[GGA-PBE] Ga4P3As (Amm2, no. 38): volume per atom = 22 Å³ per atom
[PET-OMAD-S (machine-learned potential)] HfN (P63/mmc), -1.2% uniaxial strain along [0001]: volume per atom = 11 Å³ per atom [observed: unstrained HfN (Fm-3m): volume = 11.53 Å³/atom (diffraction)]
[GGA-PBEsol] MoAl12 (Im-3, no. 204), -2% uniaxial strain along [111]: volume per atom = 16 Å³ per atom
[GGA-PBE] TiW4 (Fmmm), +0.8% biaxial strain in the (001) plane: volume per atom = 16 Å³ per atom
[DFT-LDA] Ge5Si (P-3m1, no. 164), -1% biaxial strain in the (0001) plane: volume per atom = 21 Å³ per atom
[GGA-PBE] TiMoN2 (P3m1, no. 156): volume per atom = 12 Å³ per atom
[GGA-PBE] ScB3N4 (R3m, no. 160), at 3 GPa: volume per atom = 8 Å³ per atom
[GGA-PBE] AgLiSb2F12 (R-3m, no. 166): volume per atom = 18 Å³ per atom
[r²SCAN] IrCu2Al3 (Fmm2): volume per atom = 14 Å³ per atom
[r²SCAN] chromium monosilicide (P213, no. 198): volume per atom = 12 Å³ per atom [observed: volume = 12.33 Å³/atom (diffraction)]
[GGA-PBEsol] Hf3TiW8 (R3m, no. 160), -1.6% uniaxial strain along [0001]: volume per atom = 18 Å³ per atom
[MACE-MPA-0+D3(BJ) (machine-learned potential)] HfPtSe4 (P2/m), -0.8% biaxial strain in the (100) plane: volume per atom = 23 Å³ per atom
[r²SCAN] carbon dioxide (P6422, no. 181): volume per atom = 8 Å³ per atom [observed: CO2 (Pa-3): volume = 14.82 Å³/atom (150 K, diffraction)]
[GGA-PBE] wurtzite gallium monophosphide: volume per atom = 21 Å³ per atom [observed: GaP (F-43m): volume = 20.24 Å³/atom (diffraction)]
[GGA-PBEsol] Cd3PSb (Cmme): volume per atom = 26 Å³ per atom
[PET-OMat-S+D3(BJ) (machine-learned potential)] Al4AsSb3 (R3m, no. 160), +1% biaxial strain in the (0001) plane: volume per atom = 28 Å³ per atom
[Stillinger-Weber (force field)] zincblende mercury(II) telluride: volume per atom = 34 Å³ per atom [observed: volume = 33.50 Å³/atom (diffraction)]
[r²SCAN] 8H-carborundum: volume per atom = 10 Å³ per atom [observed: volume = 10.34 Å³/atom (8-layer polytype, diffraction)]
[PET-MAD-S 1.6 (machine-learned potential)] AuSbTe2 (R3m): volume per atom = 28 Å³ per atom
[LAK] Pd6GeSi2 (P-62m, no. 189): volume per atom = 15 Å³ per atom
[GGA-PBEsol] GaAl2N3 (P3m1), -0.5% biaxial strain in the (0001) plane: volume per atom = 11 Å³ per atom
[GGA-PBE] LuHfCr7 (R-3m, no. 166): volume per atom = 14 Å³ per atom
[GGA-PBEsol] Ti4HgPbC2 (P-6m2, no. 187), -0.5% biaxial strain in the (11-20) plane: volume per atom = 15 Å³ per atom
[MACE-MPA-0 (machine-learned potential)] CaLaCo2O6 (Fm-3m, no. 225): volume per atom = 11 Å³ per atom
[GGA-PBE] Si6CSn5 (Cm, no. 8), +2.4% uniaxial strain along [100]: volume per atom = 22 Å³ per atom
[GGA-PBEsol] δ2-molybdenum mononitride, +0.75% biaxial strain in the (0001) plane: volume per atom = 10 Å³ per atom [observed: unstrained MoN (P63mc): volume = 10.01 Å³/atom (diffraction)]
[rigid-ion Morse (force field)] GeSi2O6 (C222, no. 21), +0.5% uniaxial strain along [100]: volume per atom = 15 Å³ per atom
[PET-MAD-S 1.6 (machine-learned potential)] rocksalt vanadium(IV) carbide, at 15 GPa: volume per atom = 8 Å³ per atom [observed: VC (Fm-3m) at ambient pressure: volume = 9.14 Å³/atom (diffraction)]
[rigid-ion Morse (force field)] alpha-cristobalite silicon(IV) oxide, -1.5% biaxial strain in the (001) plane: volume per atom = 13 Å³ per atom [observed: unstrained SiO2 (P41212): volume = 14.36 Å³/atom (301 K, diffraction)]
[optB88-vdW] MoZrTe4 (P-6m2): volume per atom = 30 Å³ per atom
[MACE-MPA-0 (machine-learned potential)] Mg2TiGeO6 (R3, no. 146), +0.5% biaxial strain in the (0001) plane: volume per atom = 10 Å³ per atom
[PET-OMAD-S+D3(BJ) (machine-learned potential)] ScSbSeTe2 (P21/m, no. 11), -4.5% biaxial strain in the (001) plane: volume per atom = 26 Å³ per atom